Simulation summary

r2SCAN gives orthorhombic Ba₄NiTaO₈ (#65) a largest spin moment on one atom of 1.004 μB.
mBEEF predicts that tetragonal EuAgTeF (#129) has a largest spin moment on one atom of 6.762 μB.
HSEsol gives orthorhombic MoInO₄ (#65) a largest spin moment on one atom of 0.909 μB.
OFR2 predicts that hexagonal EuAuBi (#194) has a largest spin moment on one atom of 6.397 μB.
LDA predicts that elpasolite Cs₂KCrF₆ has a largest spin moment on one atom of 2.745 μB.
DD-r2SCANH gives monoclinic PbCrF₄ (#12) a largest spin moment on one atom of 3.773 μB.
PBEsol+SOC predicts that tetragonal Sm₂ZnSi (#123) has a largest spin moment on one atom of 5.404 μB and a largest orbital moment on one atom, in size of 1.694 μB.
r2SCAN gives rhodochrosite (manganous carbonate) (#167) (uniaxially strained by +2% along [0001]) a largest spin moment on one atom of 4.566 μB, an energy relative to the unstrained cell of 0.993 meV/atom and a uniaxial stress, positive in tension of 1.802 GPa. Experimentally, unstrained MnCO3 (calcite, R-3c) has an ordered moment of 5 μB (for Mn).
PBEsol+SOC predicts that tetragonal PrRhNiSnSb (#129) has a largest spin moment on one atom of 1.931 μB and a largest orbital moment on one atom, in size of 1.842 μB.
LDA gives CrO (P42/mmc) (-2.4% biaxial strain in the (001) plane) a largest spin moment on one atom of 2.398 μB, an energy relative to the unstrained cell of 4.738 meV/atom and a mean in-plane stress, positive in tension of -3.209 GPa.
PBE0 predicts that GdNbO4 (C2/c) (-2% uniaxial strain along [010]) has a largest spin moment on one atom of 6.940 μB.
optB88-vdW gives monoclinic PbVO₃ (#11) (ferromagnetic) a largest spin moment on one atom of 0.967 μB.
HSE06 gives tetragonal Cu₂ZnVS₄ (#121) a largest spin moment on one atom of 1.193 μB.
AM05 gives tetragonal CrV₂ZnN (#123) (remark: doubtful) a largest spin moment on one atom of 0.236 μB.
r2SCAN predicts that orthorhombic CrRuP (#62) (+0.8% (001) biaxial strain) has a largest spin moment on one atom of 3.305 μB, an energy relative to the unstrained cell of 1.650 meV/atom and a mean in-plane stress, positive in tension of 2.580 GPa.
LDA gives tetragonal CoOF (cobalt(III) oxyfluoride) (#92) (parallel (FM) spin order) a largest spin moment on one atom of 0.762 μB, a density of states within about 0.4 eV of the Fermi level of 0.831 states/eV per atom and a spin polarisation near the Fermi level of 10.09 %.
mBJ gives triclinic CuMnO₂ (#2) (uniaxially strained by -2% along [100]) a largest spin moment on one atom of 3.549 μB. Measurements on unstrained CuMnO2 (triclinic, magnetically ordered, P-1) find an ordered moment of 3.05 μB (powder, for Mn, earlier neutron diffraction).
HSE06 gives monoclinic Ag₃CrF₇ (#8) a largest spin moment on one atom of 1.847 μB.
HSE06 gives rhombohedral CdCr₂VO₆ (#146) (under uniaxial strain of +3% in the [11-20] direction, other dimensions fixed) a largest spin moment on one atom of 2.641 μB.
HSE06 predicts that orthorhombic BaCr₂O₅ (#59) (under uniaxial strain of +4.5% in the [001] direction, other dimensions fixed) (remark: doubtful: the result may have an error that comes from the set-up or the analysis) has a largest spin moment on one atom of 1.646 μB.
LAK gives a free-standing 2D crystal of CrOCl (chromium(III) oxide chloride) (uniaxial strain of +1% in the sheet plane, transverse to the shortest primitive vector, no Poisson relaxation) a largest spin moment on one atom of 2.912 μB.
TASK predicts that monoclinic TbHO₂ has a largest spin moment on one atom of 5.823 μB. In the lab, it shows an ordered moment of 8.02 μB (for Tb, 4.2 K, neutron powder diffraction).
LDA gives triclinic C₁₂H₁₁Cl₃CoN₆ (#2) a largest spin moment on one atom of 2.475 μB.
HSE06+D3(BJ) gives triclinic VS₃ (#2) (shear strain of +3% between the [100] and [010] directions) a largest spin moment on one atom of 1.184 μB, an energy relative to the unstrained cell of 1.779 meV/atom and a shear stress of 1.130 GPa.
PBEsol+SOC predicts that tetragonal EuCuTeF (#129) has a largest spin moment on one atom of 6.607 μB and a largest orbital moment on one atom, in size of 0.082 μB.
PBE+U predicts that monoclinic BaFeNO₅ (#8) has a largest spin moment on one atom of 4.250 μB.
PBEsol gives CdFeC2O6 (R-3) (spins alternating (10-10) planes) a largest spin moment on one atom of 3.437 μB.
rVV10 gives triclinic C₁₂H₁₂Br₂Cl₂CuN₂ (#2) ((001) biaxial strain, ε_∥ = +3%, ε_⊥ = 0) a largest spin moment on one atom of 0.475 μB.
PBEsol gives rhombohedral K₂MnGeF₆ (#148) (120-degree spiral spin configuration) a largest spin moment on one atom of 4.499 μB and an energy relative to the parallel start of -5.133 meV per Mn atom.
r2SCAN predicts that rhombohedral Sr₃NiO₄ (#167) has a largest spin moment on one atom of 1.374 μB.
r2SCAN+rVV10 gives monoclinic Na₂ScCrO₄ (#10) a largest spin moment on one atom of 2.864 μB.
r2SCAN gives Rb2Mn3O4 (C2/c) a largest spin moment on one atom of 4.380 μB.